According to DFT-PBEsol, MgGeS2 in No. 166 (remark: without LO-TO splitting) has a highest optical phonon frequency at Γ of 271 cm⁻¹.
At the DFT-HSE06 level, BeCuAgGeS4 in No. 82 (remark: without LO-TO splitting) shows a highest optical phonon frequency at Γ of 548 cm⁻¹.
According to vdW-DF3-opt1, BaMgAsBr in No. 129 (remark: without LO-TO splitting) has a highest optical phonon frequency at Γ of 267 cm⁻¹.
According to PET-MAD-S 1.6 (machine-learned potential), CuAg3Si2Se6 in No. 1 (0.5 GPa) (remark: without LO-TO splitting) has a highest optical phonon frequency at Γ of 456 cm⁻¹.
At the DFT-r2SCAN level, ZnAlBO4 in No. 82 ((001) plane strained biaxially by -0.8%) (remark: without LO-TO splitting) shows a highest optical phonon frequency at Γ of 937 cm⁻¹.
According to DFT-PBEsol, ScRh3B2 in No. 191 (at the lattice parameters of YRh3B2) (remark: without LO-TO splitting) has a highest optical phonon frequency at Γ of 604 cm⁻¹.
At the DFT-PBEsol level, KCuSe in Cmcm (remark: without LO-TO splitting) shows a highest optical phonon frequency at Γ of 334 cm⁻¹.
According to DFT-r2SCAN, C11b Cr2Al in I4/mmm (-1% uniaxial strain along [100]) (remark: without LO-TO splitting) has a highest optical phonon frequency at Γ of 407 cm⁻¹.
According to DFT-PBEsol, In3GaAlN5 in No. 160 ((10-10) plane strained biaxially by +3%) (remark: without LO-TO splitting) has a highest optical phonon frequency at Γ of 710 cm⁻¹.
At the DFT-PBEsol level, AuInS2 in No. 166 (remark: without LO-TO splitting) shows a highest optical phonon frequency at Γ of 420 cm⁻¹.
According to GFN1-xTB (tight binding), In2Ga2As3Sb in No. 156 (remark: without LO-TO splitting) has a highest optical phonon frequency at Γ of 247 cm⁻¹.
At the DFT-r2SCAN level, indium monosulfide in No. 58 (remark: without LO-TO splitting) shows a highest optical phonon frequency at Γ of 338 cm⁻¹. When InS (Pnnm) is measured, the highest zone-centre phonon is 317.6 cm⁻¹ (single crystal, 300 K, Raman scattering).
At the r2SCAN+D3(BJ) level, GaSCl in R3m (remark: without LO-TO splitting) shows a highest optical phonon frequency at Γ of 435 cm⁻¹.
At the DFT (LDA) level, HfAu4 in No. 87 (+1% strain applied along the [001] axis) (remark: without LO-TO splitting) shows a highest optical phonon frequency at Γ of 161 cm⁻¹.
According to SevenNet-0+D3(BJ) (machine-learned potential), Ga2PbBr6 in No. 146 (-4.5% biaxial (0001) strain at constant perpendicular cell length) (remark: without LO-TO splitting) has a highest optical phonon frequency at Γ of 274 cm⁻¹.
According to N12, MgY3O in No. 221 (remark: without LO-TO splitting) has a highest optical phonon frequency at Γ of 375 cm⁻¹.
At the DFT-r2SCAN level, CuAl in Pnma (remark: without LO-TO splitting) shows a highest optical phonon frequency at Γ of 367 cm⁻¹.
At the DFT-PBEsol level, MgY2HfO6 in R-3 (remark: without LO-TO splitting) shows a highest optical phonon frequency at Γ of 691 cm⁻¹.
According to DFT-PBEsol, ReNi5 in No. 189 (remark: without LO-TO splitting) has a highest optical phonon frequency at Γ of 294 cm⁻¹.
According to PET-OMat-S (machine-learned potential), Li2BaSbP in No. 107 (remark: without LO-TO splitting) has a highest optical phonon frequency at Γ of 338 cm⁻¹.
At the MACE-MPA-0 (machine-learned potential) level, chromium monogermanide in No. 198 (+1.5% biaxial (001) strain at constant perpendicular cell length) (remark: without LO-TO splitting) shows a highest optical phonon frequency at Γ of 239 cm⁻¹.
At the DFT-r2SCAN level, delafossite cuprous aluminate in No. 166 (+3% biaxial (10-10) strain at constant perpendicular cell length) (remark: without LO-TO splitting) shows a highest optical phonon frequency at Γ of 702 cm⁻¹. In the lab, unstrained CuAlO2 (rhombohedral delafossite, R-3m) shows a highest zone-centre phonon of 767.2 cm⁻¹ (Raman spectroscopy).
According to DFT-HSE06, Li3AgBr3I in No. 8 (remark: without LO-TO splitting) has a highest optical phonon frequency at Γ of 329 cm⁻¹.
At the DFT-PBEsol level, silicon dioxide in No. 5 (remark: without LO-TO splitting) shows a highest optical phonon frequency at Γ of 1174 cm⁻¹. Experiment gives SiO2 (P42/mnm) a highest zone-centre phonon of 966.2 cm⁻¹ (Raman).